Computed values

tetragonal Sr2HFBr2 (space group P-4m2, #115)
functional: HSE
density: 4.455 g/cm^3
avg. NN distance r$_{NN}$: 2.749 angstrom
cell parameter a: 4.225 angstrom
c: 7.413 angstrom
average nearest-neighbor distance at the 4-coordinate Sr site: 2.510 angstrom

Co$_2$PtNi$_3$ (space group P3m1)
functional: EAM (force field)
remark: without LO-TO splitting
highest-frequency Γ mode without LO–TO splitting: 308 cm^-1

MgSn$_2$O$_3$ (space group C2/m), (001) in-plane biaxial strain of -2%
functional: HSE06+D3
effective mass of electrons: 0.64 m_0

C$_{15}$H$_{15}$N$_3$O$_2$ (space group P-1), at 3 GPa
functional: PBEsol+D3(BJ)
theoretical lowest direct band-gap energy E$_{dir}$: 1.261 eV

ordered Ge$_{1.5}$Si$_{1.5}$C$_2$ (space group R3m)
functional: r²SCAN
DOS within ~0.2 eV of E$_F$: 0.216 states/eV per atom

TaTi$_2$Se$_6$ (space group C2/m), in the TaSn$_2$Se$_6$ lattice
functional: rVV10
DOS within ~0.2 eV of E$_F$: 0.697 states/eV per atom
spin polarization ratio near the Fermi energy: 60.35 %
maximum local spin moment: 0.336 μB

monoclinic SrBiO$_3$, (010) in-plane biaxial strain of -1.5%
functional: GGA-PBEsol
onset energy of strong light absorption (abs. coeff. 10/μm): 1.103 eV
optical reflectivity at a wavelength of 589 nm: 12.46 %
optical constant n at 589 nm: 2.040
extinction coefficient k at 589 nm: 0.282
optical constant n at 193 nm: 1.877
extinction coefficient k at 193 nm: 1.432

ordered ZrS$_{0.5}$Se$_{1.25}$Te$_{0.25}$ (space group P3m1), (0001) in-plane biaxial strain of -0.75%
functional: HSE06+D3(BJ)
theoretical band gap: 0.00 eV

Nb3TeS5 (space group P31m)
functional: r2SCAN+D3(BJ)
average volume per atom: 20.7 Å³/atom

Zn$_2$LaBiO$_6$ (space group R-3)
functional: MACE-MPA-0+D3(BJ) (machine-learned potential)
G$_{Hill}$: 41.58 GPa
modulus of elasticity (Hill average): 112.5 GPa
single-crystal elastic constant C11: 208.2 GPa
single-crystal elastic constant C12: 104.9 GPa
single-crystal elastic constant C13: 92.33 GPa
single-crystal elastic constant C33: 163.3 GPa

C$_6$H$_{21}$GaN$_3$P (space group Cc)
functional: HSE06+D3(BJ)
remark: doubtful: the cell isn't fully relaxed
average volume per atom: 8.8 Å³/atom

Zr$_3$Ir$_2$RhGa$_3$ (space group P-62m)
functional: r²SCAN
average volume per atom: 17.1 Å³/atom

Ag2GeSSe2 (space group Cmc21)
functional: PET-MAD-S 1.6 (machine-learned potential)
ΔE$_f$: -0.26 eV atom⁻¹

ScBi$_3$Ru$_2$O$_9$ (space group C2/m), at 5 GPa
functional: HSE
DOS within ~0.4 eV of E$_F$: 0.068 states/eV per atom
spin polarization ratio near the Fermi energy: -64.33 %
maximum local spin moment: 0.704 μB

Ru$_2$CoNiAl$_4$ (space group P4mm)
functional: PBEsol+DMFT
largest persistent d-electron local moment in the paramagnet: 0.172 μB
largest unscreened (instantaneous) d-shell local moment: 1.367 μB
quasi-particle mass in units of the bare band mass: 1.225

TiVCr$_2$N$_4$ (space group Pmmm), at 6 GPa
functional: GGA-PBEsol
average volume per atom: 8.5 Å³/atom

C$_5$FeS$_5$ (space group C2/c), at 6 GPa
functional: rVV10
effective mass of electrons: 4.62 m_0

Li$_6$UO$_6$ (space group R-3m), (0001) in-plane biaxial strain of +2%
functional: PET-MAD-S 1.6 (machine-learned potential)
average volume per atom: 11.8 Å³/atom
experiment: unstrained Li6UO6 (R-3m): volume 11.35 Å³/atom (diffraction)

TiSe2 (space group R-3m), at 2 GPa
functional: rMS-RPBEl
DOS within ~0.2 eV of E$_F$: 0.246 states/eV per atom
avg. Fermi velocity v$_F$: 3.853 10⁵ m/s

Hf$_2$Ti$_2$MoIr$_3$ (space group I-4m2)
functional: PET-MAD-S 1.6 (machine-learned potential)
single-crystal elastic constant C44: 81.09 GPa
Poisson's ratio from the Hill-averaged bulk and shear moduli: 0.326
isotropic aggregate V$_P$: 4.506 km s⁻¹
S-wave velocity of the polycrystalline material: 2.292 km s⁻¹
elastic-constant Debye temperature T$_D$: 301.8 K

LiCoO2 (space group P63/mmc)
functional: HSE
theoretical band gap: 4.08 eV

Cu$_2$HgSiSeTe$_3$ (space group Cm), Cm site ordering, fraction of unlike pairs = 50%
functional: r²SCAN
density: 6.300 g/cm^3
avg. NN distance r$_{NN}$: 2.488 angstrom
cell parameter a: 11.93 angstrom
length of lattice vector b: 8.563 angstrom
c: 8.437 angstrom
lattice parameter β (conventional cell): 90.16 °

IrN2 (space group P21/c), -2.25% biaxial strain in the (100) plane
functional: GGA-PBEsol
mean in-plane stress σ$_∥$ (positive = tensile): -23.95 GPa

CoCuO$_4$ (space group I4$_1$md)
functional: GGA-PBEsol
DOS within ~0.4 eV of E$_F$: 0.688 states/eV per atom
spin polarization ratio near the Fermi energy: -22.18 %
maximum local spin moment: 0.913 μB

FeCo$_2$Ni (space group I-4m2), (001) in-plane biaxial strain of +1.6%
functional: SevenNet-0 (machine-learned potential)
average volume per atom: 11.2 Å³/atom

Sn$_3$ZnS$_4$ (space group R-3m)
functional: r²SCAN
average volume per atom: 22.3 Å³/atom

Cr$_2$Fe (space group P-3m1)
functional: PET-OMat-S (machine-learned potential)
ΔE$_f$: 0.11 eV atom⁻¹

ThBi (space group R-3m), +2% uniaxial strain along [0001]
functional: GGA-PBEsol
DOS within ~0.2 eV of E$_F$: 1.020 states/eV per atom
avg. Fermi velocity v$_F$: 5.831 10⁵ m/s
uniaxial stress (+ tensile, − compressive): 1.440 GPa

TiLiAu (space group I4mm), in the TiPdAu lattice
functional: GGA-PBEsol
DOS within ~0.2 eV of E$_F$: 0.753 states/eV per atom
avg. Fermi velocity v$_F$: 2.255 10⁵ m/s
spin polarization ratio near the Fermi energy: 26.05 %
maximum local spin moment: 0.434 μB

V$_2$PdAg (space group P4/mmm)
functional: HSEsol
DOS within ~0.2 eV of E$_F$: 0.637 states/eV per atom
avg. Fermi velocity v$_F$: 4.084 10⁵ m/s
G$_{Hill}$: 87.52 GPa
modulus of elasticity (Hill average): 229.8 GPa
single-crystal elastic constant C11: 273.4 GPa
single-crystal elastic constant C12: 224.0 GPa

Sr3Al3Ge2TaO14 (space group P321), on the lattice of Sr3Ga3Ge2TaO14
functional: SCAN
remark: doubtful
harmonic mean of the directional hole effective masses: 2.963 m_0

TaMnAl$_2$ (space group P4/mmm), in the VMnAl$_2$ lattice
functional: GGA-PBEsol
remark: doubtful
avg. Fermi velocity v$_F$: 3.468 10⁵ m/s